ZnSr2As2 [P3m1] / DFT-r2SCAN / volume: 29.6 Å³/atom
Ba2IrZnN [P4/mmm], +2% uniaxial strain along [110] / DFT-HSE06 / volume: 25.5 Å³/atom
K2FBr [R-3m] / DFT-r2SCAN / volume: 26.3 Å³/atom
InZnCuBa [R3m] / r2SCAN+SOC / volume: 26.2 Å³/atom
Ti6O [Cmmm] / WC / volume: 14.6 Å³/atom; vs expt.: Ti6O (P-31m): volume = 15.43 Å³/atom (diffraction)
SnRu2Mn [P4/mmm] / DFT-HSE06 / volume: 15.1 Å³/atom
GeO [Pmn21] / r2SCAN+rVV10 / volume: 15.3 Å³/atom
ordered Mg0.25Zn0.75SiO3 [C2] / DFT-PBEsol / volume: 14.0 Å³/atom